Crystal & Space group & System & Method & Remark & Result & measured \\
\hline
zinc-blende GaAs & #216 & P = 3 GPa & PBEsol & - & harmonic average of the effective mass of holes over crystal directions 0.092 m0 & GaAs (F-43m) at ambient pressure: hole mass 0.45 m_e (valence band mass) \\
Mg₄CBr₄ & #139 & P = 1.5 GPa & SevenNet-l3i5 (machine-learned potential) & - & volume per atom 20 Å³/atom & - \\
PdAg₄Cd₂Au & #166 & - & PBE & - & volume per atom 18 Å³/atom & - \\
BaPbZr₂O₆ & #8 & - & r²SCAN & - & electron effective mass 0.64 m0 & - \\
Sn & Pm-3m & at 2 GPa & SCAN & - & volume per atom 28 Å³/atom & Sn (I41/amd) at ambient pressure: volume 27.05 Å³/atom (diffraction) \\
Cs₂Sr₂Cl₃Br₃ & #115 & - & HSE06@PBE & - & calculated band gap Eg 5.6 eV & - \\
HfWCN & #156 & - & PBE & - & average DOS within approximately ±0.2 eV of the Fermi level 0.350 states/eV per atom; mean Fermi velocity ⟨vF⟩ 4.077 10⁵ m/s & - \\
CoTiF₆ & #225 & - & AM05 & not the ground state & magnetization M 0.4 μB per atom & - \\
Bi₂SSeTe & - & sheet & PBE & - & avg. NN distance rNN 2.917 Å; thickness between the outermost atoms 7.179 Å; a-axis lattice constant 4.231 Å; average first-shell bond length around the Bi site 2.974 Å & - \\
Pb2SnTiO6 & R3m & - & PBE & - & calculated Eg (direct) 2.734 eV & - \\
K₂Te & #225 & - & revPBE & - & calculated band gap Eg 2.3 eV & - \\
rutile TiO₂ & - & uniaxial strain ∥ [001]: -0.8% & PBE & - & ⟨ε⊥⟩ 0.273 % & - \\